- orthorhombic VNiGe in No. 62: PBEsol E$_{f}$ -0.39 eV/atom
- rhombohedral ScCuOSe in No. 166: SevenNet-0 (machine-learned potential) E$_{f}$ -1.83 eV/atom
- cubic K$_{2}$ZrTaO$_{6}$ in No. 225: LDA E$_{f}$ -2.90 eV/atom
- HfPd in P4/nmm: HSE06 E$_{f}$ -0.73 eV/atom; vs observed: HfPd (Cmcm): formation enthalpy = -134.8 kJ/mol (high-temperature mixing calorimetry at 1400 K)
- Bi4P4Se8TeS3 in Pm: rev-vdW-DF2 E$_{f}$ -0.14 eV/atom
- rhombohedral Cd$_{4}$GeTe$_{5}$ in No. 166: SevenNet-l3i5 (machine-learned potential) E$_{f}$ -0.24 eV/atom
- MgCrO3 in Cmcm: PBEsol E$_{f}$ -2.17 eV/atom
- tetragonal Fe$_{6}$Sc$_{2}$N in No. 123: r²SCAN (remark: doubtful) E$_{f}$ -0.08 eV/atom
- triclinic C$_{26}$H$_{26}$Br$_{2}$N$_{2}$S$_{3}$ in No. 2: rVV10 E$_{f}$ -0.09 eV/atom
- tetragonal SrHg$_{4}$Ge$_{3}$ in No. 123: MS-PBEl E$_{f}$ -0.18 eV/atom
- CaZn in Pnma: AM05 (remark: doubtful: it includes the strain energy of another functional's geometry) E$_{f}$ -0.18 eV/atom
- Au4Li4Ge in I4/mmm: PBEsol E$_{f}$ -0.38 eV/atom
- Ta2Ni2Zn3 in C2/m: PBEsol E$_{f}$ -0.13 eV/atom
- CaNi2Sb2 in C2/m: PET-OMat-S (machine-learned potential) E$_{f}$ -0.49 eV/atom
- Ti3Ru2In3 in P-62m: LAK (remark: doubtful: it includes the strain energy of another functional's geometry) E$_{f}$ -0.36 eV/atom
- CsCdTlP2 in C2/m: PBEsol E$_{f}$ -0.13 eV/atom